crystal  symmetry  functional  result  measured
terbium gallium garnet (Tb3Ga5O12)  -  r2SCAN  elastic stiffness constant C11 293 GPa; elastic stiffness constant C12 122 GPa; elastic stiffness constant C44 93.7 GPa  C44 = 96.7 GPa (single crystal, 1.4 K, ultrasound velocity)
La8RhIr5  I-4, tetragonal  r2SCAN  elastic stiffness constant C11 109 GPa; elastic stiffness constant C12 50.1 GPa; elastic stiffness constant C13 50.7 GPa; elastic stiffness constant C33 111 GPa; elastic stiffness constant C44 14.2 GPa; elastic stiffness constant C66 13.5 GPa  -
C4H7LiO2  P2_1/c, monoclinic  r2SCAN+rVV10  elastic stiffness constant C44 9.7 GPa; elastic stiffness constant C55 8.8 GPa; elastic stiffness constant C66 6.9 GPa; elastic stiffness constant C15 6.4 GPa; elastic stiffness constant C25 0.7 GPa; elastic stiffness constant C35 1.1 GPa  -
ErPtGe  Pnma  r2SCAN  elastic stiffness constant C11 200 GPa; elastic stiffness constant C12 70.8 GPa; elastic stiffness constant C13 82.6 GPa; elastic stiffness constant C22 242 GPa; elastic stiffness constant C23 142 GPa; elastic stiffness constant C33 231 GPa  -
LaBiS3  P2_1/m, monoclinic  r2SCAN+rVV10  elastic stiffness constant C11 94.6 GPa; elastic stiffness constant C12 41.6 GPa; elastic stiffness constant C13 50.3 GPa; elastic stiffness constant C22 119 GPa; elastic stiffness constant C23 45.1 GPa; elastic stiffness constant C33 112 GPa  -
SrCa(O2)2  C2/m, monoclinic  r2SCAN  elastic stiffness constant C11 158 GPa; elastic stiffness constant C12 51.2 GPa; elastic stiffness constant C13 79.1 GPa; elastic stiffness constant C22 219 GPa; elastic stiffness constant C23 43.0 GPa; elastic stiffness constant C33 73.8 GPa  -
Hf2Ni2InBi  I-42d, tetragonal  r2SCAN  elastic stiffness constant C11 241 GPa; elastic stiffness constant C12 71.3 GPa; elastic stiffness constant C13 70.1 GPa; elastic stiffness constant C33 235 GPa; elastic stiffness constant C44 69.1 GPa; elastic stiffness constant C66 69.2 GPa  -
ScMgAu4  C2/m, monoclinic  r2SCAN  elastic stiffness constant C46 -8.1 GPa  -
TlSe-type KInS2  I4/mcm  r2SCAN  elastic stiffness constant C11 49.2 GPa; elastic stiffness constant C12 11.4 GPa; elastic stiffness constant C13 8.9 GPa; elastic stiffness constant C33 102 GPa; elastic stiffness constant C44 11.7 GPa; elastic stiffness constant C66 11.9 GPa  -
CaCo12B6  R-3m, rhombohedral  r2SCAN  elastic stiffness constant C11 349 GPa; elastic stiffness constant C12 152 GPa; elastic stiffness constant C13 120 GPa; elastic stiffness constant C33 375 GPa; elastic stiffness constant C44 118 GPa; elastic stiffness constant C14 -18.8 GPa  -
CaAsSe3  P1, triclinic  r2SCAN+rVV10  elastic stiffness constant C24 -8.0 GPa; elastic stiffness constant C25 -6.8 GPa; elastic stiffness constant C26 -4.4 GPa; elastic stiffness constant C34 5.2 GPa; elastic stiffness constant C35 1.4 GPa; elastic stiffness constant C36 1.6 GPa  -
Sr2V3O9  Cc, monoclinic  r2SCAN+U  elastic stiffness constant C46 -8.1 GPa  -
ScZrSeS  R3m  r2SCAN  elastic stiffness constant C11 178 GPa; elastic stiffness constant C12 67.0 GPa; elastic stiffness constant C13 90.5 GPa; elastic stiffness constant C33 177 GPa; elastic stiffness constant C44 77.4 GPa; elastic stiffness constant C14 -20.6 GPa  -
C7H12Li2O11S  P-1, triclinic  r2SCAN+rVV10  elastic stiffness constant C11 34.8 GPa; elastic stiffness constant C12 21.6 GPa; elastic stiffness constant C13 13.6 GPa; elastic stiffness constant C22 53.3 GPa; elastic stiffness constant C23 11.2 GPa; elastic stiffness constant C33 94.4 GPa  -
Ti2IrAl  F-43m  r2SCAN  elastic stiffness constant C11 243 GPa; elastic stiffness constant C12 148 GPa; elastic stiffness constant C44 115 GPa  -
LaMo2O6  P2_1, monoclinic  r2SCAN+U  elastic stiffness constant C11 142 GPa; elastic stiffness constant C12 93.5 GPa; elastic stiffness constant C13 92.1 GPa; elastic stiffness constant C22 230 GPa; elastic stiffness constant C23 139 GPa; elastic stiffness constant C33 222 GPa  -
sodium superoxide  Pbca, orthorhombic  r2SCAN  elastic stiffness constant C11 61.3 GPa; elastic stiffness constant C12 14.8 GPa; elastic stiffness constant C13 17.4 GPa; elastic stiffness constant C22 79.4 GPa; elastic stiffness constant C23 31.2 GPa; elastic stiffness constant C33 69.6 GPa  -
BaGa2SiSe6  P1, triclinic  r2SCAN+rVV10  elastic stiffness constant C45 3.5 GPa; elastic stiffness constant C46 1.0 GPa; elastic stiffness constant C56 3.8 GPa  -
TaRhB3  Cmcm, orthorhombic  r2SCAN  elastic stiffness constant C44 172 GPa; elastic stiffness constant C55 187 GPa; elastic stiffness constant C66 176 GPa  -
BaPdSnSb  Cmcm, orthorhombic  r2SCAN+rVV10  elastic stiffness constant C44 21.3 GPa; elastic stiffness constant C55 24.8 GPa; elastic stiffness constant C66 31.3 GPa  -
SmSnF7  P2_1/c, monoclinic  r2SCAN  elastic stiffness constant C46 -22.7 GPa  -
V2MoMnB4  Pmm2, orthorhombic  r2SCAN  elastic stiffness constant C44 210 GPa; elastic stiffness constant C55 211 GPa; elastic stiffness constant C66 262 GPa  -
BaNi2Bi2  C2/m, monoclinic  r2SCAN  elastic stiffness constant C46 5.8 GPa  -
Zn2WO4  C2/c, monoclinic  r2SCAN+U  elastic stiffness constant C11 147 GPa; elastic stiffness constant C12 49.5 GPa; elastic stiffness constant C13 92.6 GPa; elastic stiffness constant C22 106 GPa; elastic stiffness constant C23 77.0 GPa; elastic stiffness constant C33 231 GPa  -
Sr2CaAl2Ge2  Immm, orthorhombic  r2SCAN  elastic stiffness constant C44 20.9 GPa; elastic stiffness constant C55 30.4 GPa; elastic stiffness constant C66 34.4 GPa  -
fairfieldite (Ca2Mn(PO4)2·2H2O)  -  r2SCAN+U  elastic stiffness constant C24 4.8 GPa; elastic stiffness constant C25 3.6 GPa; elastic stiffness constant C26 17.2 GPa; elastic stiffness constant C34 -8.3 GPa; elastic stiffness constant C35 1.0 GPa; elastic stiffness constant C36 1.9 GPa  -
SrPd2In  Pmmn  r2SCAN  elastic stiffness constant C11 126 GPa; elastic stiffness constant C12 34.3 GPa; elastic stiffness constant C13 30.5 GPa; elastic stiffness constant C22 74.7 GPa; elastic stiffness constant C23 35.2 GPa; elastic stiffness constant C33 72.2 GPa  -
zinc indate  Pnma, orthorhombic  r2SCAN  elastic stiffness constant C44 14.2 GPa; elastic stiffness constant C55 57.7 GPa; elastic stiffness constant C66 42.7 GPa  -
C8H4Br6  C2/c, monoclinic  r2SCAN+rVV10  elastic stiffness constant C46 2.5 GPa  -
C26H48Cl2P2Pd  P1, triclinic  r2SCAN+rVV10  elastic stiffness constant C44 8.1 GPa; elastic stiffness constant C55 7.4 GPa; elastic stiffness constant C66 4.9 GPa; elastic stiffness constant C14 0.4 GPa; elastic stiffness constant C15 0.1 GPa; elastic stiffness constant C16 1.4 GPa  -
C6H9N3O5S  Cc, monoclinic  r2SCAN+rVV10  elastic stiffness constant C46 1.2 GPa  -
Ti4VCo5  P4/mmm, tetragonal  r2SCAN  elastic stiffness constant C11 286 GPa; elastic stiffness constant C12 110 GPa; elastic stiffness constant C13 112 GPa; elastic stiffness constant C33 281 GPa; elastic stiffness constant C44 94.0 GPa; elastic stiffness constant C66 96.1 GPa  -